Calculations on orthorhombic bromine trifluoride (Cmc21, orthorhombic) (ε_[001] = +2%, uniaxial) with r²SCAN+D3(BJ) (remark: doubtful) yield a lattice parameter a of 5.164 Å, a b-axis lattice constant of 7.327 Å, a cell length c of 6.382 Å, an average nearest-neighbor distance of 1.836 Å, a minimum first-shell distance around Br of 1.768 Å and an average Poisson strain of -0.894 %. When BrF3 (Cmc21) is measured, a = 5.315, b = 7.305, c = 6.624 Å (diffraction, on the paper's own axes).
With SevenNet-0+D3(BJ) (machine-learned potential), we obtain for tetragonal MgPbO2 (P4mm, tetragonal) an atomic volume of 17.0 Å^3/atom.
With HSE06 hybrid DFT, we obtain for a two-dimensional (2D) nanosheet of BiSbI6 a VBM depth below vacuum of 6.65 eV.
With DFT-LDA, we obtain for monoclinic In2GaTe2S2 (Pm, monoclinic) an average DOS within approximately ±0.4 eV of the Fermi level of 0.278 states/eV per atom.
Calculations on Au (Fm-3m) with r2SCAN meta-GGA yield an average DOS within approximately ±0.2 eV of the Fermi level of 0.271 states/eV per atom, an average Fermi velocity of 14.23 10⁵ m/s, a VRH shear modulus G of 19.08 GPa, an E_Hill of 54.98 GPa, a C11 of 170.2 GPa and a C12 of 147.5 GPa. When it is measured, the shear modulus is 28 GPa (hard), the Young's modulus is 79 GPa (annealed), the C11 is 186 GPa (fcc, single crystal, 298 K) and the C12 is 157 GPa (single crystal, 298 K, adiabatic).
With rev-vdW-DF2, we obtain for monoclinic GeBiSbS4 (Cm, monoclinic) (remark: doubtful: the gap is so narrow that the bands may be inverted) a me* of 0.93 m_e.
Calculations on Cu4SbCo3O8 (R-3m) with PBE+U yield a lattice parameter a of 6.257 Å and a cell length c of 17.24 Å.
With DFT (PBE), we obtain for Co4NiSi10 (C2/m) (-1.2% uniaxial strain along [010]) an atomic volume of 12.8 Å^3/atom.
With rSCAN, we obtain for hcp nickel (P63/mmc, hexagonal) (biaxial ε∥ = +1.5%, (0001) plane) a magnetization M of 0.67 μB per atom. Experimentally, unstrained Ni (fcc, Fm-3m) has a saturation moment per atom of 0.61 μB.
Calculations on rhombohedral MgCdSe2 (R3m, rhombohedral) (with the lattice vectors of MgZnSe2) with HSE06@PBE yield a calculated bandgap energy of 2.53 eV.
Calculations on a two-dimensional (2D) nanosheet of cadmium(II) iodide (-1% in-plane biaxial strain) with DFT-LDA yield a VBM depth below vacuum of 6.32 eV.
With revPBE, we obtain for orthorhombic LiAg3 (Cmmm, orthorhombic) (remark: doubtful: it relaxed to a cell whose proportions differ from the given one's by over 8%) a heat of formation of -0.12 eV atom⁻¹.
With DFT (PBEsol), we obtain for monoclinic InScO3 (C2/m, monoclinic) a lattice parameter a of 11.96 Å, a b-axis lattice constant of 3.212 Å, a cell length c of 6.825 Å, a ρ of 5.477 g/cm3, an average nearest-neighbor distance of 2.050 Å and an angle between the a and c axes of the conventional cell of 106.0 °.
With DFT (PBEsol), we obtain for tetragonal hafnium germanate (P-421m, tetragonal) a heat of formation of -2.55 eV atom⁻¹.
Calculations on rhombohedral InAlO3 (R3c, rhombohedral) (biaxial ε∥ = +1%, (10-10) plane) with DFT (PBE) yield an energy relative to the unstrained structure of 1.739 meV/atom and a mean in-plane stress σ∥ (positive = tensile) of 2.925 GPa.
Calculations on hexagonal WMo2VS8 (P-6m2, hexagonal) with PBE+D3(BJ) yield an atomic volume of 17.1 Å^3/atom.
With GFN1-xTB (tight binding), we obtain for trigonal Ge5Si3 (P3m1, trigonal) (ε_[11-20] = -0.8%, uniaxial) a lowest q = 0 optical phonon frequency ν_opt (minus sign if imaginary) of 47.12 cm-1.
Calculations on SiO2 (C2/c) with r2SCAN meta-GGA yield a me* of 0.54 m_e. Experiment gives SiO2 (amorphous) an electron mass of 0.5 m_e (film, tunnelling effective mass, thermally grown thin oxide, Fowler-Nordheim tunnelling).
Calculations on trigonal NbTa2O6 (P-3m1, trigonal) (biaxial ε∥ = +1.2%, (0001) plane) with CHGNet 0.3.0 (machine-learned potential) (remark: without LO-TO splitting) yield a highest Γ-point phonon frequency of 513 cm-1.
With MACE-MPA-0 (machine-learned potential), we obtain for tetragonal TiIr2Al (P4/mmm, tetragonal) a heat of formation of -0.91 eV atom⁻¹.
Calculations on rhombohedral ScInN2 (R-3m, rhombohedral) with r2SCAN meta-GGA (remark: doubtful: it includes the strain energy of another functional's geometry) yield a relative energy E_rel (reference: P3m1 ordering) of 9.345 meV/atom.
Calculations on tetragonal Hf2Au (I4/mmm, tetragonal) (biaxial ε∥ = -0.75%, (001) plane) with DFT (PBE) yield an average DOS within approximately ±0.2 eV of the Fermi level of 0.360 states/eV per atom, an average Fermi velocity of 5.006 10⁵ m/s, an energy relative to the unstrained structure of 1.132 meV/atom and a mean in-plane stress σ∥ (positive = tensile) of -1.147 GPa.
Calculations on orthorhombic NbMoO5 (Amm2, orthorhombic) (pressure: 2 GPa) with DFT (PBE) yield a lattice parameter a of 3.811 Å, a b-axis lattice constant of 3.838 Å, a cell length c of 13.02 Å, a ρ of 4.688 g/cm3, an average nearest-neighbor distance of 1.901 Å and a minimum first-shell distance around O of 1.816 Å.
Calculations on antiperovskite Y3InC (+2.4% equibiaxial strain in (110), other strain components zero) with r2SCAN meta-GGA yield a lowest q = 0 optical phonon frequency ν_opt (minus sign if imaginary) of 85.67 cm-1.
Calculations on trigonal Mo2S3Se (P3m1, trigonal) (+3% equibiaxial strain in (0001), other strain components zero) with PBE+D3(BJ) yield an orientationally averaged effective hole mass (harmonic average) of 0.671 m_e, an energy relative to the unstrained structure of 24.57 meV/atom and a mean in-plane stress σ∥ (positive = tensile) of 7.180 GPa.
Calculations on orthorhombic YZnIn (Imma, orthorhombic) with DFT (PBEsol) (remark: without LO-TO splitting) yield a highest Γ-point phonon frequency of 228 cm-1.
Calculations on tetragonal MgHg4S5 (I-4, tetragonal) (ε_[110] = -3%, uniaxial) with r2SCAN meta-GGA yield an energy relative to the unstrained structure of 2.428 meV/atom and a uniaxial tensile stress (negative in compression) of -0.950 GPa.
With DFT (PBE), we obtain for monoclinic SnSiO4 (P2, monoclinic) (remark: doubtful: this method may have relaxed the cell to another structure than the given one) an atomic volume of 15.1 Å^3/atom.
Calculations on a sheet of PbSe with HSE06@PBE yield a VBM depth below vacuum of 4.81 eV.
Calculations on orthorhombic In3As2Sb (Imm2, orthorhombic) (ε_[100] = -3%, uniaxial) with HSE06 hybrid DFT (remark: doubtful: the step to a band edge, which was taken from another method's bands, may not hold here) yield a calculated bandgap energy of 0.00 eV.
Calculations on a two-dimensional (2D) nanosheet of Ge4NH4Cl with HSE06@PBE yield a calculated bandgap energy of 2.10 eV.
Calculations on Ge4S2SeTe (Pm) with DFT-LDA (remark: doubtful: the gap is so narrow that the bands may be inverted) yield an orientationally averaged effective hole mass (harmonic average) of 0.201 m_e.